Simulation summary

PBE0@PBE gives a 2D slab of BiSbTe3 (C2/m) (1 layer) a computed minimum vertical band gap of 1.993 eV.
DFT-PBE predicts that MoRu (P-6m2) has a V/N of 15 A^3/atom.
DFT (LDA) predicts that the (100) surface plane of TiSi (Cmmm) (10.9 Å film) has an electronic density of states near the Fermi level (within about 0.2 eV) of 0.693 states/eV per atom.
SCAN gives a 2D slab of rhombohedral MoS2 (1 layer) an electron effective mass m* of 0.46 m0.
DFT-r2SCAN gives the (100) surface plane of ordered Sc0.75Ga0.25N (I4/mmm) (4.5 Å film) an IP of 3.8 eV.
DFT-PBE gives the (010) surface plane of AgTlTe (Pnma) (4.9 Å film) (remark: doubtful: the cells may differ in a second way, such as a distortion that only some of them made, so their differences needn't come from the stated change) an IP of 3.7 eV.
DFT-PBEsol gives the (100) surface plane of Co6Pd (C2/m) (7.8 Å film) an electronic density of states near the Fermi level (within about 0.2 eV) of 1.219 states/eV per atom, a spin polarization ratio near the Fermi energy of -75.67 % and a largest on-site spin moment of 2.021 Bohr magnetons.
DFT-PBEsol gives substitutional C on the N site (next to 3 La and 3 Y) in LaY2N3 (P-3m1) (1 in 12) a unit-cell parameter a of 3.524 Å, a c lattice constant of 8.727 Å, an average nearest-neighbor distance at the 6-coordinate dopant site of 2.553 Å and a ΔV_atom/V_atom of 0.775 %.
revPBE gives the (110) surface plane of CsCl-type ScAg (12.0 Å film) (remark: doubtful: it includes the strain energy of another functional's geometry) a surface energy γ of 1.0 J/m^2.
DFT-PBE gives ordered TiSi0.5Ge0.5 (Pmmm) an electronic density of states near the Fermi level (within about 0.4 eV) of 0.662 states/eV per atom.
DFT-PBEsol predicts that LaY2Se3 (Immm) has an average distance from Y to its 6 nearest neighbors of 2.873 Å.
PET-OMAD-S (machine-learned potential) predicts that WMoSi4 (Cmmm) (remark: without LO-TO splitting) has an ω_max(Γ) of 420 cm⁻¹.
HSE06@PBE gives Rb3TaO8 (I-42m) a computed energy band gap of 5.6 eV.
DFT (LDA) gives the (010) surface plane of BiVN2F2 (Cmmm) (11.3 Å film) a net magnetic moment μ of 0.1 μ_B/atom.
PBE0@PBE predicts that the (001) surface of HfZrO4 (P21/c) (10.8 Å film) has an electron affinity (EA) of 2.0 eV.
DFT-PBEsol gives a (100) slab of NiSi (about 8 Å thick, with Al for the outermost Si) a work function of 4.2 eV.
In experiments on Zr2Pd (I4/mmm), the volume is 19.87 Å³/atom (diffraction). EAM (force field) predicts that MoSi2-type Zr2Pd (I4/mmm) has a V/N of 21 A^3/atom.
DFT-r2SCAN gives the (110) surface plane of Ru2PtCoAl2 (P4mm) (6.2 Å film) a net magnetic moment μ of 0.6 μ_B/atom.
DFT-PBE gives Li2Mg (Cmcm) an electronic density of states near the Fermi level (within about 0.4 eV) of 0.485 states/eV per atom.
PET-OMat-S (machine-learned potential) predicts that substitutional Mg on the Li site in NiCu2Li (P4/mmm) (1 in 8) has a substitutional energy of -0.2 eV.
PBE+D3(BJ) gives the (11-20) surface plane of MgInAlO4 (R3m) (5.0 Å film) an IP of 5.5 eV.
HSE06@PBE predicts that ZrGeO4 (I41/a) has a computed largest energy gap near the Fermi level of 5.998 eV and a computed HOMO-LUMO gap of 5.998 eV.
WC predicts that Co substituting for Si (next to 1 Si and 3 Sn) in SiSn (P3m1) (1 in 12) has an electronic density of states near the Fermi level (within about 0.4 eV) of 0.311 states/eV per atom.
DFT-PBEsol gives a neutral Ga vacancy in InGaPSb (R3m) (under -0.75% of biaxial strain in the (0001) plane (on the ordered crystal's own axes), 28-atom cell) (remark: doubtful) a total magnetization of the cell of 0.187 Bohr magnetons and a largest on-site spin moment of 0.020 Bohr magnetons.